DFT results

With AFQMC on the volume (with the RPA's size correction), we obtain for Be3Zn3P4 [Pm] a V_AFQMC of 16.12 Å³/atom, a volume correction ΔV/V from AFQMC of 0.8 % and an AFQMC bulk modulus of 79 GPa. When AlBO3 (R-3c) is measured, the volume is 7.91 Å³/atom (diffraction) and the bulk modulus is 207.2 GPa (synchrotron powder XRD in a diamond anvil cell at room temperature). Calculations on calcite-type AlBO3 with AFQMC on the volume (with the RPA's size correction) yield a V_AFQMC of 7.93 Å³/atom, a volume correction ΔV/V from AFQMC of 0.3 % and an AFQMC bulk modulus of 221 GPa.